Calculated properties

Experiment gives NbFe6Ge6 (P6/mmm) a = 5.013, c = 8.019 Å (300 K, powder neutron diffraction).
Task: estimate the PBE result for NbFe6Ge6 [P6/mmm].
Answer: unit cell dimension a 5.024 Å, length of lattice vector c 8.088 Å, mass density 8.113 g/cm³, average nearest-neighbor distance ⟨d_NN⟩ 2.523 Å and minimum atomic pair distance r_min 2.482 Å

Q: What does r2SCAN give for Al2Co [I4/mmm]?
A: The lowest q = 0 optical phonon frequency ν_opt (minus sign if imaginary) is 241.6 1/cm.

Q: What does PBEsol give for VLaGe3 [P63/mmc]?
A: The DOS within ~0.4 eV of E_F is 0.444 states/eV per atom.

Q: What does MACE-MPA-0+D3(BJ) (machine-learned potential) give for tetragonal sodium metaniobate [P4/mbm]?
A: The Voigt–Reuss–Hill shear modulus is 99.13 GPa, the aggregate Young's modulus Y (VRH) is 239.9 GPa, the elastic stiffness coefficient c11 is 218.3 GPa, the elastic stiffness coefficient c12 is 76.67 GPa, the elastic stiffness coefficient c13 is 70.39 GPa and the elastic stiffness coefficient c33 is 410.5 GPa.